DFT results

[HISS] monoclinic C6N6O3 (space group No. 4), at 2 GPa: computed minimum direct band gap = 4.286 eV
[r²SCANh] orthorhombic-I zirconium(IV) oxide (space group No. 61), ε_biax = +0.8% in the (001) plane: computed minimum direct band gap = 5.251 eV [experimental value: unstrained ZrO2 (monoclinic, P21/c): smallest direct gap 5.3 eV (electron energy loss spectroscopy)]
[GLLB-SC] LiAg2PCl6 (space group R3), -3% biaxial strain in the (0001) plane: computed minimum direct band gap = 5.514 eV
[HSE06 hybrid DFT] rhombohedral Hf7Pb2O16 (space group No. 148), +3.6% shear, axes [1-100] and [0001]: computed minimum direct band gap = 4.873 eV, total energy per atom referenced to zero strain = 5.079 meV/atom, stress in shear = 3.616 GPa
[HSE12] monoclinic BiHg3I3 (space group No. 6): computed minimum direct band gap = 0.279 eV
[HSE06 hybrid DFT] NaSnSb (space group P63mc), on the lattice of NaGeSb: computed minimum direct band gap = 1.785 eV
[HSE06+D3(BJ)] rhombohedral ordered Sb2Se1.5Te1.5 (space group No. 166): computed minimum direct band gap = 0.212 eV
[r2SCAN meta-GGA] orthorhombic GaB2Sb3 (space group No. 44): computed minimum direct band gap = 0.710 eV
[HSE06@PBE] orthorhombic TaBiBa2O6 (space group No. 25), ε_[010] = -2%, uniaxial: computed minimum direct band gap = 3.394 eV [experimental value: TaBiBa2O6 (R-3): band gap 3.2 eV (film, 40 nm, optical absorption)]
[GW (G0W0 from r²SCAN)] Mg2Hg3SSe4 (space group R3m): computed minimum direct band gap = 0.545 eV
[DD-RSH-CAM] trigonal Mg5HgSe4Te2 (space group No. 156): computed minimum direct band gap = 1.733 eV
[r²SCAN0] triclinic C14H10N4O4 (space group No. 2): computed minimum direct band gap = 5.252 eV
[PBEsol+D3(BJ)+SOC] trigonal Ca2AsI (space group No. 156), +2.25% shear, axes [0001] and [1-100]: computed minimum direct band gap = 1.995 eV
[HSE06+D3(BJ)] monoclinic C10H4Br2N4S4 (space group No. 14), at 1 GPa: computed minimum direct band gap = 1.929 eV
[HSE06+D3] SnIBr2 (space group C2/m), -3% biaxial strain in the (001) plane: computed minimum direct band gap = 3.120 eV
[HSE06 hybrid DFT] zinc blende cadmium(II) telluride (space group No. 216), +1.5% shear, axes [001] and [110]: computed minimum direct band gap = 1.465 eV, total energy per atom referenced to zero strain = 0.513 meV/atom, stress in shear = 0.307 GPa [experimental value: unstrained CdTe (cubic, F-43m): band gap 1.45 eV]
[HSE06 hybrid DFT] B-ditantalum pentoxide: computed minimum direct band gap = 4.854 eV [experimental value: Ta2O5 (Amm2): band gap 4.0 eV (powder, diffuse reflectance)]
[GW (G0W0 from r²SCAN)] rhombohedral elemental nitrogen (space group No. 167), +3.6% shear, axes [1-100] and [11-20]: computed minimum direct band gap = 13.63 eV [experimental value: N2 (Pa-3): optical gap 8.5 eV (film, 6 K, VUV absorption)]
[GW (G0W0 from PBE)] trigonal GaYN2 (space group No. 156), lattice fixed to that of InGaN2: computed minimum direct band gap = 2.817 eV
[HISS+SOC] tetragonal In7AsSb6 (space group No. 119): computed minimum direct band gap = 0.223 eV
[HSE06 hybrid DFT] monoclinic MoZn2O4 (space group No. 15), ε_[010] = +1.2%, uniaxial: computed minimum direct band gap = 1.149 eV
[HSE06 hybrid DFT] LiZn2AlSe4 (space group I-4): computed minimum direct band gap = 3.023 eV, VRH shear modulus G = 24.77 GPa, E_Hill = 64.12 GPa, elastic stiffness constant C11 = 72.75 GPa, elastic stiffness constant C12 = 42.11 GPa, elastic stiffness constant C13 = 40.87 GPa
[HSE03] NaSrHgBi (space group F-43m), -3% biaxial strain in the (001) plane: computed minimum direct band gap = 0.451 eV
[HSE06 hybrid DFT] tetragonal InCs3F6 (space group No. 139), lattice fixed to that of Cs3TlF6: computed minimum direct band gap = 7.204 eV, median of the energy distribution of optical transitions = 15.34 eV